We ran DFT (r2SCAN) on Ga3InO6 (space group R3) and found that its bulk modulus is 212 GPa.

We ran DFT-LDA on MgHg2S3 (space group P3m1) and found that its bulk modulus is 64 GPa.

We ran DFT (PBEsol) on La3AlP (space group Pm-3m) and found that its bulk modulus is 52 GPa.

We ran DFT-LDA on Fe (space group Fm-3m, cubic) (remark: doubtful) and found that its bulk modulus is 351 GPa. As measured, Fe (body-centered cubic, Im-3m) has a bulk modulus of 166.4 GPa (ultrasonic).

We ran DFT-LDA on c-Si and found that its bulk modulus is 97 GPa. As measured, it has a bulk modulus of 97.9 GPa (diamond, isothermal).

We ran DFT (PBEsol) on ScInAl₂N₄ (space group I-4, tetragonal) and found that its bulk modulus is 169 GPa.

When Ta₂TiIrO₈ (space group Imm2, orthorhombic) is calculated with PET-OMat-S (machine-learned potential), the bulk modulus is 223 GPa.

When B2 FeAl is calculated with MACE-MPA-0 (machine-learned potential), the bulk modulus is 140 GPa. In experiments on it, the bulk modulus is 150 GPa (B2).